Calculated properties

With HSE06@PBE, we obtain for the (110) surface of fluorite-type SrCl2 (space group Fm-3m) (17.1-Å-thick slab) a valence band maximum below the vacuum level of 7.15 eV. Calculations on the (11-20) surface of rhombohedral PbSnSeTe (space group R3m) (8.7-Å-thick slab) with revPBE (remark: doubtful: it includes the strain energy of another functional's geometry) yield a surface energy per unit area of 0.10 J/m^2. Calculations on a Mg-on-Ge substitution in CdI2-type GeI2 (1 of 9 replaced) with rev-vdW-DF2 yield a length of lattice vector a of 4.237 Å, a unit-cell parameter c of 6.919 Å, an average nearest-neighbor distance at the 6-coordinate dopant site of 2.941 Å and a ΔV/V (per-atom volumes) of -0.367 %. Calculations on a free-standing 2D crystal of rhombohedral GeBiSbSe4 (space group R3m) (2-layer) with rev-vdW-DF2 (remark: doubtful) yield a vacuum work function of 5.87 eV. Calculations on MgCd4STe4 (space group Cm) with r²SCAN+D4 yield a calculated largest energy gap near the Fermi level of 1.353 eV and a calculated HOMO-LUMO energy gap ΔEHL of 1.353 eV. Calculations on a neutral Fe-on-Mn antisite in MnFe2Al (space group I4/mmm) (32-atom cell, from the pure elements) with MACE-MPA-0 (machine-learned potential) yield an E_form of 0.19 eV. With SevenNet-l3i5 (machine-learned potential), we obtain for tetragonal Ba2S3 (space group I41md) a V/N of 29.9 Å^3/atom. With DFT (PBE), we obtain for a Cl-on-Te substitution in rhombohedral PbCdTe2 (space group R-3m) (1 of 14 replaced) a calculated HOMO-LUMO energy gap ΔEHL of 0.000 eV. Calculations on monoclinic CoAl5 (space group P2/m) with DFT (PBEsol) yield a density of states N(E) averaged over approximately EF ± 0.2 eV of 0.385 states/eV per atom, a G_VRH of 60.17 GPa, a Hill Young's modulus EH of 152.9 GPa, a Poisson's ratio (Voigt–Reuss–Hill average) of 0.271, a polycrystalline P-wave velocity of 7.157 km s⁻¹ and a speed of sound (shear waves, polycrystal) of 4.013 km s⁻¹. With DFT (PBE), we obtain for tetragonal TiNiSi (space group P4/nmm) a density of states N(E) averaged over approximately EF ± 0.2 eV of 0.539 states/eV per atom. With DFT (r2SCAN), we obtain for a neutral O interstitial in orthorhombic BaSrHf2O6 (space group Cmmm) (30-atom simulation cell) a total spin moment ms of the cell of 2 μ_B and a largest on-site spin moment of 1.189 μ_B. Calculations on a Cl-on-C substitution (site 1 of 2) in monoclinic Nb2TiC3 (space group C2/m) (1 of 15 replaced) with DFT (PBE) yield a length of lattice vector a of 5.502 Å, a b of 9.521 Å, a unit-cell parameter c of 3.173 Å, an average nearest-neighbor distance at the 6-coordinate dopant site of 2.490 Å and a ΔV/V (per-atom volumes) of 3.592 %. With DFT (PBEsol), we obtain for the (110) surface of zinc-blende HfC (7.1-Å-thick slab) a surface energy per unit area of 2.14 J/m^2. Experiment gives HfC (phase not stated) a mean surface energy of 2.13 J/m² (1723 K, multiphase equilibrium). With PBE+D3(BJ), we obtain for a neutral interstitial Cu atom in rhombohedral HfZrN2I2 (space group R3m) (24-atom simulation cell) (remark: doubtful) a total spin moment ms of the cell of 0.000 μ_B and a largest on-site spin moment of 0.000 μ_B. With DFT (PBEsol), we obtain for Ag (space group Fm-3m) a V/N of 16.7 Å^3/atom. Experiment gives it a volume of 16.87 Å³/atom (diffraction). With r²SCANh, we obtain for monoclinic Mg2HfZrTi2O10 (space group Cm) a calculated bandgap of 4.36 eV. With DFT (PBEsol), we obtain for a neutral interstitial H atom in tetragonal AgO (space group P42/mmc) (32-atom simulation cell) a density of states N(E) averaged over approximately EF ± 0.4 eV of 0.473 states/eV per atom. Calculations on the (0001) surface of hexagonal Mn3Ir (space group P63/mmc) (8.0-Å-thick slab) with RPBE (remark: doubtful) yield a vacuum work function of 4.79 eV. Calculations on NaAgCl2 (space group P4/mmm) with DFT (LDA) yield a me* of 0.28 m0. Calculations on orthorhombic InAl2As3 (space group C222) with hybrid DFT (HSE06) yield a calculated largest energy gap near the Fermi level of 1.984 eV and a calculated HOMO-LUMO energy gap ΔEHL of 1.984 eV. Calculations on the (110) surface of Li (space group Fm-3m) (9.2 Å film) with DFT (r2SCAN) yield a surface energy per unit area of 0.54 J/m^2. Calculations on the (010) surface of InGa2AlP4 (space group Cm) (4.0 Å film) with PBE0@PBE yield a valence band maximum below the vacuum level of 6.47 eV. With RPBE, we obtain for an Al-on-Rh substitution (site 1 of 2) in monoclinic Rh3IrO8 (space group C2/m) (1 of 6 replaced) a density of states N(E) averaged over approximately EF ± 0.4 eV of 0.517 states/eV per atom. Calculations on a neutral Ge vacancy defect (next to 2 S and 1 Se) in a sheet of Ge2SSe (36-atom simulation cell) with DFT (LDA) yield a calculated largest energy gap near the Fermi level of 0.935 eV and a calculated HOMO-LUMO energy gap ΔEHL of 0.000 eV. Calculations on Al3GaPAs2Sb (space group Cm) with MACE-MPA-0 (machine-learned potential) yield a formation energy from the elements of -0.38 eV atom⁻¹. With PBE+D3(BJ), we obtain for an As-on-S substitution in hexagonal WMoS2Se2 (space group P-6m2) (1 of 8 replaced) a calculated largest energy gap near the Fermi level of 0.543 eV and a calculated HOMO-LUMO energy gap ΔEHL of 0.000 eV. Experiment gives WMoS2Se2 (alloy, P63/mmc) an optical gap of 1.74 eV (nanostructure, UV-Vis absorbance). Calculations on HfTiO4 (space group I-4m2) with DFT (r2SCAN) yield a V/N of 12.6 Å^3/atom. With DFT (LDA), we obtain for the (100) surface of LaNi2P2 (space group I4/mmm) (6.0 Å film) (remark: doubtful: it includes the strain energy of another functional's geometry) a surface energy per unit area of 1.65 J/m^2. Calculations on orthorhombic WMoSTe3 (space group Imm2) with rev-vdW-DF2 yield a V/N of 23.6 Å^3/atom. With DFT (PBEsol), we obtain for the (100) surface of HgZn2SeTe2 (space group Imm2) (4.3 Å film) a calculated bandgap of 1.53 eV. Calculations on the (111) surface of cubic Fe (space group Fm-3m) (9.8-Å-thick slab) with EAM (force field) yield a surface energy per unit area of 2.16 J/m^2. As measured, Fe (Im-3m) has a mean surface energy of 1.95 J/m² (in ultra high vacuum or helium). Calculations on Cu2Sb-type Mn2Sb with DFT (r2SCAN) (remark: not the ground state) yield a density of states N(E) averaged over approximately EF ± 0.4 eV of 0.581 states/eV per atom, an electron spin polarization in an energy window around EF of -34.44 % and a largest on-site spin moment of 3.955 μ_B. Experimentally, it has an ordered moment of 2.13 μB (Cu2Sb type, for Mn, Mn I site).